compound	symmetry	system	method	remark	result	measured
orthorhombic Al5NP4	Imm2	-	PET-OMat-S+D3(BJ) (machine-learned potential)	-	formation energy -0.65 eV per atom	-
trigonal gallium indium nitride (GaIn5N6)	P3m1	V_N^× center (site 6 of 6), supercell size: 36 atoms, reference: pure elements	revPBE+D3(BJ)	doubtful: it includes the strain energy of another functional's geometry	formation energy 2.07 eV	-
rhombohedral indium gallium oxide (InGaO3)	R-3	(0001) facet, 18.8 Å thick film	HSE06@PBE	-	ionization potential 7.49 eV	-
monoclinic In4Ga3P6As	Cm	Se_P center (site 5 of 6), on 1 of 12 sublattice sites	DFT (PBEsol)	-	calculated widest gap near the Fermi level 0.590 eV; calculated gap between filled and empty levels 0.000 eV	-
rhombohedral Bi2SSeTe	R3m	isolated sheet, 1 monolayer	r2SCAN+D3(BJ)+SOC	doubtful: it includes the strain energy of another functional's geometry	formation energy -0.18 eV per atom	-
fcc nickel(111)	-	12.2 Å thick film	DFT (PBE)	doubtful	net magnetic moment 0.64 μB per atom	-
GeSe2	I-42d	(110) surface, 10.7 Å film	DFT-LDA	-	electron affinity 4.86 eV	-
MnCoNi6	P4/mmm	neutral Ni vacancy (next to 4 Co and 8 Ni), 32-atom cell	DFT (PBE)	-	density of states within about 0.4 eV of the Fermi level 1.162 states/eV per atom; spin polarisation near the Fermi level -44.66 %; net spin moment of the cell 35.18 μB; largest spin moment on one atom 3.246 μB	-
Fe5Co2	C2/m	-	MEAM (force field)	without LO-TO splitting	highest zone-center phonon frequency 293 cm⁻¹	-
rhombohedral Cs4PBr	R-3m	V_Cs^× center (next to 1 Br, 6 Cs and 3 P), supercell of 24 atoms	DFT (PBE)	-	mean outward shift of the defect site's first shell of neighbours -0.159 Å; largest shift of a host atom 0.545 Å	-
orthorhombic Na2SiO3 (disodium metasilicate)	Cmc21	V_Na^× center, supercell of 36 atoms	DFT (PBEsol)	-	largest spin moment on one atom 0.121 μB	-
monoclinic La4S5O	Cm	-	PBE+D3(BJ)	doubtful: it includes the strain energy of another functional's geometry	formation energy -2.48 eV per atom	-
MoVS4	P-6m2	Nb substituting for Mo, 1 in 4	PBE+D3(BJ)	-	substitution energy -0.35 eV	-
WMoTe4	P-3m1	As substituting for Te (site 3 of 4), 1 in 24	DFT (PBE)	doubtful: it includes the strain energy of another functional's geometry	substitution energy 0.61 eV	-
Zn3Ge	I4/mmm	-	DFT (PBE)	-	density of states within about 0.2 eV of the Fermi level 0.337 states/eV per atom; mean Fermi velocity 12.55 10⁵ m/s	-
Cu3AgSO	R3m	-	DFT (PBE)	-	formation energy -0.24 eV per atom	-
orthorhombic BiSeI (bismuth selenide iodide)	Pnma	-	DFT (PBE)	-	volume 37.7 Å³ per atom	volume 32.34 Å³/atom (293 K, diffraction)
La3Y	-	(0001) film, about 9 Å thick, with Ca for the outermost La	DFT (PBE)	-	density of states within about 0.2 eV of the Fermi level 1.481 states/eV per atom	-
monoclinic hafnium dioxide	-	-	SevenNet-l3i5 (machine-learned potential)	-	volume 11.7 Å³ per atom	volume 11.53 Å³/atom (diffraction)
trigonal CSi3	P3m1	-	DFT (PBEsol)	-	formation energy 0.28 eV per atom	-
trigonal Ge2InSbTe5	P3m1	-	SCAN	-	density of states within about 0.4 eV of the Fermi level 0.296 states/eV per atom	-
CsCl-type YZn	-	-	DFT (PBEsol)	-	volume 21.8 Å³ per atom	volume 22.90 Å³/atom (diffraction)
rhombohedral lanthanum bismuth aluminum oxide (LaBiAl2O6)	R3	-	PBE+D3	doubtful: it includes the strain energy of another functional's geometry	energy of mixing from BiAlO3 and LaAlO3 in the R3c structure -0.134 meV/atom	-
hexagonal WSSe	P-6m2	Bi_Se center, on 1 of 8 sublattice sites	r2SCAN+D3(BJ)	-	substitution energy 2.64 eV	-
TiAl	P-6m2	-	DFT (PBEsol)	doubtful: it includes the strain energy of another functional's geometry	formation energy -0.25 eV per atom	TiAl (L10 (γ), P4/mmm): formation enthalpy -75.3 kJ/mol (298 K)
MoGaAs	I4mm	(100) surface, 8.2 Å film	r2SCAN meta-GGA	-	work function 4.53 eV	-
rock-salt NaBr	Fm-3m	(001) surface, 15.1 Å film	r2SCAN meta-GGA	doubtful: it includes the strain energy of another functional's geometry	surface energy 0.17 J/m²	surface energy 0.178 J/m² ((001) face, extrapolated to 0 K, cleavage or contact angle)
tetragonal Co-Rh-Al compound CoRhAl2(110)	P4/mmm	8.3 Å thick film	optB88-vdW	doubtful	work function 4.82 eV	-
PtSe2 (platinum(IV) selenide)	-	isolated sheet	DFT (PBE)	-	ionization potential 5.73 eV	-
Ga4Se3S	P3m1	neutral H interstitial, 32-atom cell, from the pure elements	PBE+D3(BJ)	doubtful	formation energy 1.43 eV	-
monoclinic indium gallium antimonide (In3Ga2Sb5)	C2	(100) facet, 15.1 Å thick film	DFT (PBEsol)	-	electron affinity 4.19 eV	-
orthorhombic MoSi2C3(010)	Imm2	9.7 Å thick film	PET-OMat-S (machine-learned potential)	-	surface energy 1.61 J/m²	-